Simulation summary

- Li2Pt3B (space group P4332), (001) face, 6.8 Å thin film: BLYP work function Φ 4.1 eV
- FeB-type TiSi (space group Pnma), (010) face, 7.2 Å thin film: LDA work function Φ 4.2 eV
- L10 AuCu (space group P4/mmm), (110) surface, 6.0 Å film: GGA-PBEsol work function Φ 5.0 eV
- CoNiAl2, (110)-oriented slab, about 10 Å thick, with indium in place of the outermost aluminum: LDA work function Φ 4.4 eV
- VMnP (space group P4/nmm), (100) face, 8.7 Å thin film: GGA-PBE (remark: doubtful) work function Φ 4.3 eV
- Hf2ZrCN2 (space group I4/mmm), (001) face, 13.9 Å thin film: GGA-PBEsol work function Φ 2.5 eV
- AuCuSn2 (space group Pnnm), (010) face, 10.9 Å thin film: GGA-PBEsol work function Φ 4.4 eV
- HfPdSi (space group Pnma), (010) face, 7.8 Å thin film: GGA-PBE work function Φ 4.3 eV
- NbWS4 (space group Pmma), nanosheet, 2 monolayers: rev-vdW-DF2 work function Φ 6.1 eV
- Rh3Al (space group P63/mmc), (0001) face, 8.6 Å thin film: BLYP work function Φ 4.5 eV
- CoNiGeSi (space group Pmm2), (110) face, 4.4 Å thin film: GGA-PBE work function Φ 4.8 eV
- BaNi2As2 (space group C2/m), (001) face, 11.8 Å thin film: GGA-PBE work function Φ 4.1 eV
- TiVCN (space group P4/mmm), (110) face, 4.1 Å thin film: GGA-PBEsol work function Φ 3.3 eV
- RuCuAl (space group F-43m), (110) face, 9.9 Å thin film: LDA work function Φ 3.9 eV
- cubic YSn3, (111) face, 13.4 Å thin film: GGA-PBEsol work function Φ 4.0 eV
- LaTe3 (space group Cmcm), nanosheet, 1-layer-thick film: LDA work function Φ 5.4 eV [measured: LaTe3 (Cmcm): work function = 4.7 eV (film, 20 nm, (010) face, Kelvin probe force microscopy immediately after exfoliation)]
- full-Heusler Co2MnSi, (110) face, 5.9 Å thin film: GGA-PBE work function Φ 4.7 eV
- HfTiNbN3 (space group Imm2), (010) face, 4.4 Å thin film: GGA-PBEsol work function Φ 2.9 eV
- cubic ZrN, (001) face, 11.4 Å thin film: GGA-PBEsol work function Φ 2.4 eV [measured: ZrN (Fm-3m): work function = 3.9 eV]
- YLiSi (space group P-62m), (10-10) face, 12.0 Å thin film: optB88-vdW work function Φ 3.1 eV
- HfMoN2 (space group P-6m2), (11-20) face, 7.2 Å thin film: GGA-PBEsol work function Φ 3.2 eV
- TiVO4 (space group P-421m), (100) surface, 6.9 Å film: GGA-PBE work function Φ 5.5 eV
- delta′-Ti2N, (100) face, 6.2 Å thin film: GGA-PBEsol work function Φ 3.2 eV
- TiTaCo2Si2 (space group Pmn21), (100) face, 5.5 Å thin film: GGA-PBE work function Φ 4.5 eV
- RhIrO4 (space group Cmmm), (010) face, 12.7 Å thin film: GGA-PBEsol work function Φ 6.2 eV
- In2CuIrSn2 (space group R-3m), (11-20) face, 9.0 Å thin film: GGA-PBE work function Φ 4.3 eV
- BiSbSeTe2, Br substitutional on Te (next to 2 Bi and 1 Sb) in a sheet, on 1 of 8 sublattice sites: WC (remark: doubtful) work function Φ 4.3 eV
- VOCl (space group Pmmn), nanosheet, 1-layer-thick film: PBE+D3(BJ) work function Φ 5.2 eV
- bcc In, (001) face, 5.6 Å thin film: r²SCAN (remark: doubtful) work function Φ 4.2 eV [measured: In (tetragonal, In type, I4/mmm): work function = 4.08 eV]
- ZnSb2 (space group Pa-3), (001) face, 13.1 Å thin film: r2SCAN+D4 work function Φ 4.8 eV
- RuPt (space group P-6m2), (11-20) surface, 5.5 Å film: r²SCAN work function Φ 5.0 eV
- BeGeAs2 (space group R3m), (11-20) face, 5.7 Å thin film: PBE+D3(BJ) work function Φ 5.3 eV